{"compound": "hexagonal GeSb2Te4", "space_group": "R-3m, no. 166", "method": "r2SCAN+rVV10, averaged at 300 K", "mean hole mass [mₑ]": 0.10}
{"compound": "HgSr2Na2", "space_group": "I4/mmm, no. 139", "method": "DFT-PBEsol", "density [g/cm³]": 3.82, "states at Fermi level [per eV per atom]": 0.44}
{"compound": "PbGe2Se3", "space_group": "Cmc21", "method": "optB88-vdW", "density [g/cm³]": 6.24}
{"compound": "Y4SiAs2Br", "space_group": "I4/mmm", "method": "DFT (r2SCAN)", "density [g/cm³]": 5.14, "energy above competing phases [meV/atom]": 34, "states at Fermi level [per eV per atom]": 0.22}
{"compound": "TiInO3I", "space_group": "R-3, no. 148", "method": "DFT (r2SCAN)", "density [g/cm³]": 3.95, "energy above competing phases [meV/atom]": 46, "cohesive energy [eV/atom]": 5.08}
{"compound": "Ag2TmSbS4", "space_group": "P2, no. 3", "method": "DFT (r2SCAN)", "volume [Å³ per atom]": 22.1}
{"compound": "PdNa16O7", "space_group": "Fm-3m, no. 225", "system": "gap: G0W0, wavelength: 589, thickness: 500", "method": "r2SCAN with independent particles and G0W0's gap", "spread of the onset of absorption between polarisations [eV]": 0.00, "absorption coefficient at 589 nm [per μm]": 0.00, "limiting solar efficiency of a film 500 nm thick [%]": 5.1, "electronic permittivity by independent particles": 3.65, "Abbe number": 4.4}
{"compound": "TaCsF6", "space_group": "Ia-3, no. 206", "method": "r2SCAN, of the electrons alone, at long wavelengths", "refractive index": 1.415, "birefringence": 0.000}
{"compound": "H3AsO3", "space_group": "P-3, no. 147", "method": "r2SCAN+rVV10", "density [g/cm³]": 2.29, "cohesive energy [eV/atom]": 3.75}
{"compound": "TiLi5P3", "space_group": "Imm2, no. 44", "method": "r2SCAN+rVV10", "net moment [μB per atom]": 0.00}
{"compound": "HgBr2", "space_group": "I-42d, no. 122", "method": "HSE06+D3", "calculated least direct gap [eV]": 2.63, "density [g/cm³]": 6.24, "energy above competing phases [meV/atom]": 28, "measured": "HgBr2 (Cmc21): band gap 3.3 eV, density 6.06 g/cm³ (293 K)"}
{"compound": "GaCr3S6", "space_group": "R3", "method": "hybrid DFT (HSE06)", "calculated band gap [eV]": 1.67}